First-principles data

stannite Ag₂ZnSnTe₄, -4.5% uniaxial strain along [001] / PBEsol / mean atomic volume: 30.8 Å^3/atom
Na₂CaSnO₄ (No. 12), +1.6% biaxial strain in the (010) plane / PBEsol / mean atomic volume: 13.1 Å^3/atom
Zn₂SSe (No. 115) / PBEsol+U / mean atomic volume: 19.9 Å^3/atom
NiSb2 (Pnnm), +1.6% biaxial strain in the (010) plane / PBEsol / mean atomic volume: 21.1 Å^3/atom [lab value: unstrained NiSb2 (Pnnm): volume = 19.00 Å³/atom (diffraction)]
MgCo₆Ga₆ (No. 191) / SevenNet-l3i5 (machine-learned potential) / mean atomic volume: 13.3 Å^3/atom
YPb₃ (No. 221) / PBEsol / mean atomic volume: 27.6 Å^3/atom [lab value: volume = 27.89 Å³/atom (diffraction)]
MnBi₂Te₄ (No. 166), +4.5% uniaxial strain along [11-20] / PBE+D3(BJ) (remark: not the ground state) / mean atomic volume: 31.0 Å^3/atom [lab value: unstrained MnBi2Te4 (R-3m): volume = 31.69 Å³/atom (diffraction)]
Ni₆BSi₂ (No. 189), -0.8% biaxial strain in the (10-10) plane / PET-OMAD-S (machine-learned potential) / mean atomic volume: 9.9 Å^3/atom [lab value: unstrained Ni6BSi2 (P-62m): volume = 10.38 Å³/atom (diffraction)]
Sn₂CGe (No. 25) / r2SCAN+rVV10 (remark: doubtful: it relaxed to a cell whose proportions differ from the given one's by over 8%) / mean atomic volume: 21.1 Å^3/atom
WMo₃N₂ (No. 44) / LAK / mean atomic volume: 12.5 Å^3/atom
eta-AuSn₄ (No. 68), +0.75% biaxial strain in the (010) plane / PET-MAD-S 1.6 (machine-learned potential) / mean atomic volume: 25.7 Å^3/atom [lab value: unstrained AuSn4 (Aea2): volume = 24.84 Å³/atom (diffraction)]
In2GaAl3N6 (Cm), -0.75% biaxial strain in the (001) plane / PBEsol / mean atomic volume: 12.0 Å^3/atom
CSi9 (I-4) / PET-OMat-S (machine-learned potential) / mean atomic volume: 17.9 Å^3/atom
GaVO4 (Cmmm), at 10 GPa / SevenNet-l3i5 (machine-learned potential) / mean atomic volume: 9.8 Å^3/atom
tantalum monophosphide (TaP) (No. 187) / PBEsol / mean atomic volume: 15.5 Å^3/atom
LaAgOTe (P3m1) / PBE / mean atomic volume: 26.4 Å^3/atom
hcp Ru (P63/mmc), at 2.5 GPa / LDA / mean atomic volume: 13.1 Å^3/atom [lab value: Ru (P63/mmc) at ambient pressure: volume = 13.57 Å³/atom (diffraction)]
tellurium-I / PET-MAD-S 1.6+D3(BJ) (machine-learned potential) / mean atomic volume: 34.9 Å^3/atom [lab value: volume = 33.99 Å³/atom (diffraction)]
CoNiSi2 (P4/mmm), -3.6% biaxial strain in the (100) plane / SCAN / mean atomic volume: 10.3 Å^3/atom
BaRhAgAs₂ (No. 119), +3% biaxial strain in the (001) plane / PBE / mean atomic volume: 23.0 Å^3/atom
GeSiCSn (No. 156), -1% biaxial strain in the (0001) plane / PBEsol / mean atomic volume: 18.0 Å^3/atom
KLaZrTiO₆ (No. 10) / PBE+U / mean atomic volume: 13.3 Å^3/atom
SnZn₃O₄ (No. 156) / PBE / mean atomic volume: 13.9 Å^3/atom
MnGa₄ (No. 229), +1.5% uniaxial strain along [111] / SevenNet-0 (machine-learned potential) / mean atomic volume: 17.7 Å^3/atom